First-principles data

When Sn2HgO2Cl2 [C2/m] is calculated with DFT-PBEsol, the G_VRH is 11.79 GPa, the polycrystalline Young's modulus (Hill) is 30.68 GPa, the ω_max(Γ) of the simulation cell is 490.4 cm-1, the Poisson's ratio (Voigt–Reuss–Hill average) is 0.301, the polycrystalline longitudinal sound velocity is 2.615 km s⁻¹ and the polycrystalline transverse sound velocity is 1.395 km s⁻¹.
When a (1 0 0)-oriented surface of MgPt2Al [No. 139] (film 8.2 angstroms in thickness) is calculated with HSE03+SOC, the calculated energy band gap is 0.00 eV.
When the (11-20) surface of HfPd4Al3 [R-3m] (6.6 Å film) is calculated with DFT-r2SCAN, the vacuum work function is 4.47 eV.
As measured, NaBeSb (P63/mmc) has a volume of 23.10 Å³/atom (diffraction). When NaBeSb [No. 194] is calculated with SevenNet-l3i5+D3(BJ) (machine-learned potential), the V/N is 22.1 Å³ per atom.
When a Cd dopant on an Ag site (site 1 of 4) in Ag5Al7 [No. 6] (1 of 10 replaced) is calculated with SevenNet-l3i5 (machine-learned potential), the substitutional energy is 0.26 eV.
We ran optPBE-vdW on Ni7Al [Fm-3m] and found that its density of states within about 0.4 eV of the Fermi energy is 1.304 states/eV per atom, its electron spin polarization in an energy window around EF is -34.82 % and its highest spin magnetic moment among all atomic sites is 0.406 μB.
In the lab, Ni3B (Pnma) shows a band gap of 0 eV (a metal, no gap). We ran DFT-PBEsol on Ni3B (trinickel boride) [No. 82] and found that its calculated energy band gap is 0.00 eV.
When Mn4Ru8SbAs3 [No. 221] is calculated with MACE-MPA-0 (machine-learned potential), the E_f is -0.14 eV/atom.
We ran DFT-r2SCAN on a (1 0 0)-oriented surface of Fe2Pt2Ni3 [No. 12] (film 12.2 angstroms in thickness) and found that its vacuum work function is 4.55 eV.
We ran DFT-HSE06 on a (1 1 0)-oriented surface of NbFe2In [No. 225] (film 4.3 angstroms in thickness) and found that its highest spin magnetic moment among all atomic sites is 3.256 μB.
We ran vdW-DF-C09 on a neutral Rh-site vacancy in Ca2Rh3P [No. 166] (supercell size: 24 atoms, reference: pure elements) (remark: doubtful: it includes the strain energy of another functional's geometry) and found that its formation energy is 1.51 eV.
We ran revPBE0 on FeBi2F8 [No. 12] and found that its magnetization M is 0.36 Bohr magnetons per atom.
We ran PET-MAD-S 1.6 (machine-learned potential) on Cs2ThI6 [No. 225] and found that its E_f is -1.84 eV/atom.
We ran DFT-HSE06 on a (1 0 0)-oriented surface of CaZn2GaAl [No. 44] (film 6.1 angstroms in thickness) (remark: doubtful: it includes the strain energy of another functional's geometry) and found that its surface energy is 1.09 J/m^2.
We ran DFT-r2SCAN on Sn2STe [No. 26] and found that its a-axis length is 4.176 Å, its lattice constant b is 4.883 Å, its c-axis lattice parameter is 11.83 Å, its calculated density is 5.467 g/cm³, its avg. NN distance rNN is 2.700 Å and its average distance from S to its 3 nearest neighbors is 2.649 Å.
We ran HSE06+D3 on In3AlSe3S [P1] and found that its calculated energy band gap is 1.76 eV.
When a neutral Pt vacancy in Cs2PtSSe [Imm2] (35-atom cell, from the pure elements) is calculated with DFT-PBEsol, the formation energy is 2.47 eV.
We ran PET-OMat-S (machine-learned potential) on Mn3Co2Te6 [R-3] and found that its bulk modulus B is 41 GPa.
When a (1 1 0)-oriented surface of Sr4ZnIn [No. 123] (film 5.6 angstroms in thickness) is calculated with DFT-HSE06 (remark: doubtful: it includes the strain energy of another functional's geometry), the surface energy is 0.42 J/m^2.
We ran r2SCAN+rVV10 on V2OF4 [No. 15] and found that its calculated energy band gap is 0.98 eV.
We ran rVV10 on a sheet of HfSnPtSe6 [No. 146] (N = 2 layers) and found that its harmonic average of the effective mass of holes over crystal directions is 0.293 m₀.
We ran r2SCAN+rVV10 on a neutral Al vacancy in In3Al2N5 [Imm2] (30-atom cell, from the pure elements) and found that its formation energy is 9.18 eV.
We ran DFT (LDA) on a (11-20)-oriented surface of CsKZn2As2 [No. 164] (film 10.5 angstroms in thickness) and found that its VBM depth below vacuum is 3.69 eV.
We ran HSE12 on a neutral Sc vacancy (6-fold site) in MgSc4C2S [P-6m2] (32-atom cell) and found that its density of states within about 0.4 eV of the Fermi energy is 0.206 states/eV per atom.